Calculated properties

compound; symmetry; system; theory; remark; result; experimental value
Rb3NbO4; Imm2; -; HSE06 hybrid DFT; -; computed energy gap 4.44 eV; -
PtAu2Cu; #65; -; PET-OMat-S (machine-learned potential); -; bulk modulus B 162 GPa; -
1T-NbTe2; #164; -; r2SCAN+D3(BJ); -; volume per atom 26.9 Å³/atom; NbTe2 (C2/m): volume 26.20 Å³/atom (diffraction)
Sc3Ga4Si2; #189; -; GGA-PBEsol; -; bulk modulus B 94 GPa; -
NiCo2Si3; P4/mmm; -; GGA-PBEsol; -; bulk modulus B 223 GPa; -
MnNiPdO6; #149; -; B3LYP; -; total magnetic moment per atom 0.33 μB/atom; -
LaH2I; P-3m1; +5.4% shear strain between [11-20] and [0001]; DFT-LDA; -; "energy relative to the unstrained structure 1.440 meV per atom; stress in shear 0.406 GPa"; -
zinc blende Si0.5Ge0.5; -; -; r2SCAN meta-GGA; -; "cell parameter a 5.544 Å; volumetric mass density 3.926 g/cm^3; mean NN distance 2.401 Å; min. Si–1NN distance 2.401 Å; longest center-to-vertex distance in the Si coordination polyhedron 2.401 Å"; -
calcium titanate-type MgAl2O4; -; -; DFT-LDA; doubtful: it includes the strain energy of another functional's geometry; formation enthalpy -3.28 eV per atom; MgAl2O4 (spinel, Fd-3m): formation enthalpy -552.6 kcal/mol (298.15 K, equilibrium)
D022 VNi3; #139; uniaxial strain ∥ [001]: +1.6%; CHGNet 0.3.0 (machine-learned potential); -; volume per atom 11.2 Å³/atom; unstrained VNi3 (I4/mmm): volume 11.31 Å³/atom (diffraction)
CoPdNi4; #65; (001)-plane biaxial strain: +0.75%; r2SCAN+rVV10; -; total magnetic moment per atom 0.89 μB/atom; -
Li12BiSb3; #221; -; TASK; -; hole effective mass mh* harmonically averaged over directions 0.315 m_e; -
MgRh5; #189; cell parameters taken from MgCu5; DFT-LDA; -; electronic DOS in a window of about ±0.2 eV centered on the Fermi energy 0.827 states/eV per atom; -
VAl; P21/m; -; r2SCAN meta-GGA; -; "electronic DOS in a window of about ±0.2 eV centered on the Fermi energy 0.606 states/eV per atom; average Fermi velocity 2.975 10⁵ m/s; direction-averaged Drude plasma frequency 3.626 eV; orientation-averaged ρλ product 14.22 10⁻¹⁶ Ω m²"; -
MgZr2Sn; I4/mmm; -; r2SCAN meta-GGA; -; electron-phonon resistivity at 300 K 17.8 μΩ-cm; -
TaVSn2; #44; -; GAM; doubtful: it includes the strain energy of another functional's geometry; formation enthalpy 0.20 eV per atom; -